First-principles data

Task: estimate the PET-MAD-S 1.6 (machine-learned potential) result for Al1 Cu1 In1 [Fmmm].
Answer: atomic volume 16.9 A^3/atom

Q: What does DFT-PBE give for a neutral Hf vacancy defect in Hf1 N2 W1 [P6̄m2] (calculated in a cell of 36 atoms)?
A: The average outward movement of the atoms coordinating the defect site is 0.038 angstrom and the maximum atomic displacement in the host lattice is 0.050 angstrom.

Task: estimate the PET-OMAD-S+D3(BJ) (machine-learned potential) result for Mg3 S1 Se1 Te1 (112̄0) [P3m1] (6.4 Å thin film).
Answer: surface energy σ 0.64 J m-2

Q: What does DFT-PBE give for LiNbO3-type lithium tantalate?
A: The atomic volume is 10.8 A^3/atom.
In the lab, it shows a volume of 10.56 Å³/atom (diffraction).